Simulation summary

Formula & Space group & System & Method & Remark & Result & expt. \\
\hline
CoAgAl & P3m1 & - & DFT-PBEsol & doubtful: it includes the strain energy of another functional's geometry & heat of formation 0.08 eV per atom & - \\
fct CoPt & - & - & WC & - & electronic density of states near the Fermi level (within about 0.2 eV) 1.152 states/eV per atom; mean Fermi velocity ⟨vF⟩ 3.700 10⁵ m/s; near-EF spin polarization -63.77 %; maximum local spin moment 1.923 Bohr magnetons & ordered moment 1.7 μB (for Co, on a powder) \\
In2TeSe & P63mc & - & HSEsol & - & calculated widest DOS gap near the Fermi level EF 0.803 eV; calculated energy gap between occupied and unoccupied states 0.803 eV & - \\
Sn3H & - & sheet & MS2 & - & electronic density of states near the Fermi level (within about 0.2 eV) 0.020 states/eV per atom & - \\
TiGe2O6 & C2 & - & DFT-PBEsol & - & calculated Eg 4.12 eV & - \\
ReTe2(1 1 0) surface & Pa-3 & thickness t = 6.9 Å & DFT-PBE & doubtful: it includes the strain energy of another functional's geometry & surface energy 0.99 J/m² & - \\
TiSi & Cmmm & - & DFT-PBE & - & electronic density of states near the Fermi level (within about 0.2 eV) 0.567 states/eV per atom; mean Fermi velocity ⟨vF⟩ 4.454 10⁵ m/s & - \\
Ni2GeNb(1 0 0) surface & Pmmn & thickness t = 8.0 Å & DFT-PBE & - & surface energy 1.87 J/m² & - \\
Al5GaAs3I3 & Cm & - & DFT (LDA) & - & electronic density of states near the Fermi level (within about 0.4 eV) 0.208 states/eV per atom & - \\
ordered Mg0.6Zn0.4O & I4/mmm & point defect In_Mg (site 1 of 2), substituted fraction x = 1/15 & DFT (r2SCAN) & - & substitution energy 5.02 eV & - \\
LaTe3 & - & neutral point defect Va_Te (4-fold site) in a sheet, calculated in a cell of 32 atoms & DFT (r2SCAN) & doubtful & E_vac − EF 5.63 eV & - \\
MnS & R-3m & point defect P_S, substituted fraction x = 1/14 & DFT-PBEsol & - & lattice constant a 3.558 angstrom; c 8.593 angstrom; average distance from the dopant site to its 6 nearest neighbors 2.389 angstrom; relative change in volume per atom -1.791 % & - \\
BiSbTe3 & C2/m & sheet, 2 layers & r²SCAN+D4 & - & EA 4.27 eV & - \\
TaW & - & thin (010)-oriented layer, ~9 Å thick ({110} of the parent cubic lattice), outermost Ta replaced by Mo & DFT-PBEsol & - & E_vac − EF 4.66 eV & - \\
Ta2Se5 & Pbam & neutral point defect Va_Se (site 1 of 3), in the selenium-rich limit, using a cell of 28 atoms & DFT-PBEsol & - & formation energy E_f 2.80 eV & - \\
CrTaO4(1 0 0) surface & Pmn2_1 & thickness t = 4.5 Å & WC & - & maximum local spin moment 3.045 Bohr magnetons & - \\
Ga3Al3As5Sb & P3m1 & Si substituting for As (site 3 of 5), 1 in 15 & DFT-PBE & doubtful & substitution energy 1.18 eV & - \\
ordered Hf0.5Ti0.5GeSi & F222 & - & DFT (r2SCAN) & - & electronic density of states near the Fermi level (within about 0.4 eV) 0.326 states/eV per atom & - \\
TaSnS2 & P6_3/mmc & neutral point defect Va_Ta, calculated in a cell of 32 atoms & DFT-PBEsol & - & mean radial displacement of the defect's first coordination shell (positive outward) -0.026 angstrom; largest displacement of a host atom 0.120 angstrom & - \\
Cs2AuCuO2(0 1 0) surface & C2/m & thickness t = 8.7 Å & PBEsol+U & - & ionization energy 2.50 eV & - \\
RbScO2(11-20) surface & P6_3/mmc & thickness t = 8.2 Å & DFT (r2SCAN) & - & EA 0.63 eV & - \\
Au2InGa2(0001) surface & P6_3/mmc & thickness t = 6.4 Å & DFT-PBEsol & - & electronic density of states near the Fermi level (within about 0.2 eV) 0.334 states/eV per atom & - \\
CdZn2O3 & P3m1 & neutral point defect Va_Zn (site 2 of 2), calculated in a cell of 24 atoms & PBE+D3(BJ) & doubtful: the moment doesn't fit the electron count, so bands are partly filled on this k-mesh & cell spin magnetic moment 1.75 Bohr magnetons; maximum local spin moment 0.361 Bohr magnetons & - \\
Si2CGe(11-20) surface & R3m & thickness t = 5.3 Å & PW91 & - & E_vac − EF 4.90 eV & - \\